* trigonal barium ruthenium nickel oxide Ba3Ru2NiO9 [P-3m1, no. 164]: HSE06 hybrid DFT (remark: not the ground state) electronic DOS in a window of about ±0.4 eV centered on the Fermi energy 0.000 states/eV per atom, largest on-site spin moment 1.779 Bohr magnetons
* orthorhombic HfRhZn2 intermetallic [Cmm2, no. 35]: PET-MAD-S 1.6 (machine-learned potential) (remark: doubtful: it relaxed to a cell whose proportions differ from the given one's by over 8%) Hill-averaged shear modulus GH 26.43 GPa, polycrystalline Young's modulus (Hill) 73.58 GPa, Poisson's ratio νH in the Hill approximation 0.392, isotropic aggregate VP 3.726 km/s, vt (polycrystal) 1.569 km/s, Debye temperature derived from elastic moduli 209.9 K
* SnSiGe2 [R3m], Sc substituting for Sn (site 2 of 2), 1 in 8: PET-OMAD-S (machine-learned potential) energy of substitution 0.29 eV
* cubic yttrium hexaboride [Pm-3m, no. 221]: DFT-LDA electronic DOS in a window of about ±0.4 eV centered on the Fermi energy 0.122 states/eV per atom
* tetragonal PtGaAl4 intermetallic [I41/amd, no. 141]: TASK electronic DOS in a window of about ±0.4 eV centered on the Fermi energy 0.203 states/eV per atom
* LaSc2Rh9 [C2/m], (100) surface, 8.4 Å film: WC (remark: doubtful: it includes the strain energy of another functional's geometry) surface energy σ 2.12 J m⁻²
* cubic ScPt7 intermetallic [Fm-3m, no. 225]: DFT-LDA electronic DOS in a window of about ±0.4 eV centered on the Fermi energy 0.962 states/eV per atom
* tetragonal SrPdZnSn2 intermetallic [P4/nmm, no. 129], (100) facet, 6.8 Å film: r2SCAN+D3(BJ) (remark: doubtful) electronic DOS in a window of about ±0.2 eV centered on the Fermi energy 0.611 states/eV per atom
* zirconium tin sulfide ZrSnS4, neutral Sn on the Zr site (Sn_Zr) in a sheet, 36-atom cell: optPBE-vdW electron affinity 5.69 eV
* hexagonal CaMg3 intermetallic [P63/mmc, no. 194], (10-11) facet, 3.9 Å film: GGA-PBEsol E_vac − EF 3.21 eV
* orthorhombic FeIrCo4 intermetallic [Pmmm, no. 47], (110) facet, 6.2 Å film: GGA-PBEsol (remark: not the ground state) electronic DOS in a window of about ±0.2 eV centered on the Fermi energy 1.288 states/eV per atom, spin polarization near the Fermi level -27.56 %, largest on-site spin moment 2.770 Bohr magnetons
* tetragonal Sc2CuAl intermetallic [P4/mmm, no. 123]: HSE06 hybrid DFT electronic DOS in a window of about ±0.4 eV centered on the Fermi energy 0.488 states/eV per atom, Hill-averaged shear modulus GH 53.01 GPa, polycrystalline Young's modulus (Hill) 131.6 GPa, elastic modulus C11 133.4 GPa, elastic modulus C12 51.51 GPa, elastic modulus C13 67.62 GPa
* (110)-oriented tetragonal Ag4 Se5 Te1 surface [I4/m, no. 87], 12.3 Å film: r2SCAN meta-GGA theoretical energy band gap 0.00 eV
* (11-20)-oriented rhombohedral Ag1 La1 Se1 Te1 surface [R-3m, no. 166], 7.1 Å film: HSE06 hybrid DFT electron affinity 2.85 eV
* Sc3TiIr4 [P4/mmm], (110) surface, 4.4 Å film: HISS (remark: doubtful: it includes the strain energy of another functional's geometry) surface energy σ 2.12 J m⁻²
* rhombohedral magnesium cadmium zinc oxide Mg2CdZn2O5 [R-3m, no. 166], neutral Cd on the Mg site (Cd_Mg), 40-atom cell, from the pure elements: r2SCAN+D3(BJ) ΔEf 4.15 eV
* RuZn3 [I4/mmm], (100) surface, 7.4 Å film: r2SCAN meta-GGA mean nearest-neighbour distance 2.538 Å, z_max − z_min of the slab's atomic positions 6.000 Å, shortest interatomic distance d_min 2.493 Å
* orthorhombic Pb3 S1 Se3 Sn1 [Pmm2, no. 25], neutral vacancy on the Pb sublattice (V_Pb) (site 1 of 3), 32-atom cell, from the pure elements: optPBE-vdW (remark: doubtful: it includes the strain energy of another functional's geometry) ΔEf 1.69 eV
* trigonal cadmium mercury sulfide Cd5Hg3S8 [P3m1, no. 156], S-site I (I_S) (site 3 of 8), 1 in 24: PBEsol+D3(BJ) (remark: doubtful: it includes the strain energy of another functional's geometry) energy of substitution 0.65 eV
* (10-10)-oriented trigonal Br2 Cl1 Cs3 surface [P-3m1, no. 164], 17.4 Å film: HISS theoretical energy band gap 5.04 eV
* (110)-oriented orthorhombic Hg2 Se1 Te1 surface [Pmn21, no. 31], 8.0 Å film: GGA-PBEsol valence band maximum below the vacuum level 5.38 eV
* BaAuIn3 [Fmm2]: GGA-PBEsol electronic DOS in a window of about ±0.4 eV centered on the Fermi energy 0.428 states/eV per atom
* hexagonal WMo2Ru3 intermetallic [P-6m2, no. 187], (11-20) facet, 8.2 Å film: r2SCAN+SOC surface energy σ 2.79 J m⁻²
* (11-20)-oriented trigonal palladium platinum nickel germanide PdPt2NiGe2 surface [P3m1, no. 156], 4.0 Å film: HISS E_vac − EF 4.94 eV
* α-bismuth(I) iodide [C2/m, no. 12]: B3PW91 theoretical widest DOS gap near the Fermi level EF 1.531 eV, theoretical HOMO-LUMO gap 1.531 eV [measured: band gap 0.17 eV (roughly, a direct gap, at 80 K, by angle-resolved photoemission, on a single crystal)]
* orthorhombic barium gallium selenide BaGa2Se4 [Cccm, no. 66], Se-site I (I_Se) (site 1 of 2), 1 in 16: r2SCAN meta-GGA length of lattice vector a 6.367 Å, cell length b 11.45 Å, unit cell dimension c 11.53 Å, average bond length at the dopant site (2 nearest neighbors) 2.839 Å, per-atom volume change ΔV/V0 2.051 %
* cubic gold antimonide AuSb [Fm-3m, no. 225]: GGA-PBEsol electronic DOS in a window of about ±0.4 eV centered on the Fermi energy 0.487 states/eV per atom
* ε-indium(II) selenide, In-site Zr (Zr_In) (site 1 of 2), 1 in 16: HISS theoretical widest DOS gap near the Fermi level EF 0.987 eV, theoretical HOMO-LUMO gap 0.000 eV, largest on-site spin moment 0.370 Bohr magnetons [measured: undoped InSe (P-6m2): band gap 1.31 eV (4 K, near-band-edge photoluminescence peak)]
* Ba4PtP [C2/c], (001) surface, 9.5 Å film: HSE06 hybrid DFT theoretical energy band gap 0.00 eV
* Cs2SnZn2Te4 [C2/m]: PET-MAD-S 1.6 (machine-learned potential) Hill-averaged shear modulus GH 13.09 GPa, polycrystalline Young's modulus (Hill) 32.43 GPa, Poisson's ratio νH in the Hill approximation 0.239, isotropic aggregate VP 2.701 km/s, vt (polycrystal) 1.583 km/s, Debye temperature derived from elastic moduli 157.9 K
* Ga6PAs2Sb3 [Cm], neutral Ga vacancy (next to 2 As and 2 Sb), 36-atom cell, from the pure elements: DFT-LDA (remark: doubtful: it includes the strain energy of another functional's geometry) ΔEf 2.45 eV
* cubic trichromium silicide [Pm-3n, no. 223], Cr-site Ir (Ir_Cr), 1 in 24: r2SCAN meta-GGA length of lattice vector a 4.497 Å, average bond length at the dopant site (14 nearest neighbors) 2.646 Å, per-atom volume change ΔV/V0 1.148 %